compound	space group	case	functional	remark	result	observed
C6H15Cl3CuN2O	Pna2_1	-	rVV10	-	length of lattice vector a 15.90 Å; lattice parameter b 7.593 Å; c-axis length 8.934 Å; ρ_calc 1.854 g/cm^3; ⟨dNN⟩ 1.244 Å; d_min(O–first shell) 0.996 Å	a = 15.847, b = 7.682, c = 8.976 Å (93 K, diffraction, on the paper's own axes)
In3Ga2PSb4	Imm2	-	PBEsol	-	average volume per atom 30.2 Å3/atom	-
Mg3Zn3S4Se2	P3m1	-	HSE06	-	theoretical smallest valence-to-conduction band gap at the same k-point 3.077 eV; harmonic average of the effective mass of holes over crystal directions 0.484 m_e	-
Cd2ScPd3	P4/mmm	on the lattice of Mg2ScPd3	PBEsol	-	near-Fermi-level density of states (DOS, window half-width ≈ 0.2 eV) 0.410 states/eV per atom; second-order elastic constant C11 170.4 GPa; second-order elastic constant C12 148.4 GPa; second-order elastic constant C13 157.1 GPa; second-order elastic constant C33 146.5 GPa; second-order elastic constant C44 72.63 GPa	-
Pt7Ni4	P-1	+2% biaxial strain in the (010) plane, other dimensions held	r²SCAN	-	near-Fermi-level density of states (DOS, window half-width ≈ 0.4 eV) 1.012 states/eV per atom; spin polarisation near the Fermi level -48.02 %; maximum local spin moment 1.037 μ_B	-
ZrRu2Sn	Fm-3m	-	PBEsol+DMFT	-	largest persistent d-electron local moment in the paramagnet 0.050 μ_B; maximum equal-time d-shell moment 1.438 μ_B	-
Ba3Sc4O9	R-3	-2% biaxial strain in the (0001) plane	HSE06+BSE	doubtful: the cell's symmetry or starting geometry may have kept it from a lower structure	electron–hole binding energy of the lowest direct excitonic state 0.571 eV	-
LaZrP2	R-3m	-	RPA@r²SCAN	-	E_form -1.55 eV/atom	-
PuRuB4	Cmmm	+3% uniaxial strain along [010]	PET-OMat-S (machine-learned potential)	not the ground state	average volume per atom 10.4 Å3/atom	-
UAu2Sn	R-3m	+1.5% uniaxial strain along [1-100]	PBEsol	-	average volume per atom 21.0 Å3/atom	unstrained UAu2Sn (Fm-3m): volume 21.10 Å³/atom (diffraction)
Cs2HfBr5I	I4mm	+2% biaxial strain in the (110) plane	MACE-MPA-0+D3(BJ) (machine-learned potential)	-	average volume per atom 38.2 Å3/atom	-
Mg4GeTeSe4	I4/m	-	PBEsol	-	harmonic average of the effective mass of holes over crystal directions 0.127 m_e	-
Ni2AuIn	P4/mmm	+1.5% biaxial strain in the (100) plane, other dimensions held	PBEsol	-	near-Fermi-level density of states (DOS, window half-width ≈ 0.2 eV) 0.329 states/eV per atom; average electron speed at the Fermi level 3.739 10⁵ m/s; elastic strain energy 6.724 meV atom⁻¹; half-trace of the in-plane stress tensor (compression negative) 5.123 GPa	-
Ba6Ni5O15	R32	-	r²SCAN	-	E_form -2.03 eV/atom	-
Pb3SeTe2	P-3m1	-	M08-SO	-	theoretical smallest valence-to-conduction band gap at the same k-point 2.691 eV	-
Cu6SnMoS8	F-43m	at 6 GPa	PBEsol	-	harmonic average of the effective mass of holes over crystal directions 0.388 m_e	-
Zr3Ti3C2N4	Pmm2	-	PBEsol	-	near-Fermi-level density of states (DOS, window half-width ≈ 0.4 eV) 0.329 states/eV per atom	-
gamma-Au9In4	-	+3% biaxial strain in the (001) plane	PET-OMat-S (machine-learned potential)	-	elastic strain energy 4.122 meV atom⁻¹; half-trace of the in-plane stress tensor (compression negative) 1.123 GPa	-
Sn6GeSi3	R3m	+3% biaxial strain in the (0001) plane	PBEsol	-	elastic strain energy 15.15 meV atom⁻¹; half-trace of the in-plane stress tensor (compression negative) 2.848 GPa	-
HfZrCoSi2	C2/m	-	r²SCAN	-	length of lattice vector a 9.843 Å; lattice parameter b 3.853 Å; c-axis length 9.369 Å; ρ_calc 8.190 g/cm^3; ⟨dNN⟩ 2.451 Å; conventional-cell β 118.5 degrees	-
GaAlNSb	P3m1	-	r²SCAN	-	average volume per atom 18.9 Å3/atom	-
Ru4Ni5	I4/mmm	on the lattice of Ru4Ir5	r²SCAN	-	near-Fermi-level density of states (DOS, window half-width ≈ 0.2 eV) 1.242 states/eV per atom; spin polarisation near the Fermi level -9.55 %; GH 68.00 GPa; aggregate Young's modulus Y (VRH) 160.7 GPa; second-order elastic constant C11 187.1 GPa; second-order elastic constant C12 41.81 GPa	-
MgCd2Hg2Se5	C222_1	-	B3PW91	doubtful: it includes the strain energy of another functional's geometry	configurational energy (I-4m2 ordering taken as zero) 1.563 meV atom⁻¹	-
Zr2ScN	P6_3/mmc	-	HSE06	-	theoretical Eg 0.00 eV	-
LaAuGa6	P4/mmm	-	PBEsol	-	average volume per atom 19.5 Å3/atom	-
Nb10Pb7	P-31m	-2.4% biaxial strain in the (0001) plane	r²SCAN+SOC	-	average volume per atom 20.8 Å3/atom	-
Cs2IrCl2Br4	I4/mmm	-	MS-PBEl	-	net magnetization 0.11 μ_B/atom	-
AgAuTl2Te8	P-1	-	PBEsol	-	average volume per atom 28.8 Å3/atom	-
Ta8N	P4_2/mnm	-	HISS	-	theoretical Eg 0.00 eV	-
WNi7	Fm-3m	+2.4% uniaxial strain along [111]	OFR2	-	theoretical Eg 0.00 eV	-
Ge3S4Te2	P3m1	-0.5% biaxial strain in the (0001) plane	r²SCAN+D3(BJ)	-	length of lattice vector a 3.438 Å; c-axis length 19.38 Å; ρ_calc 5.034 g/cm^3; ⟨dNN⟩ 2.529 Å; d_min(S–first shell) 2.386 Å; longest S–X distance (X = first-shell neighbor) 2.419 Å	-
TiB4	Immm	-	PET-OMat-S (machine-learned potential)	-	average volume per atom 8.6 Å3/atom	-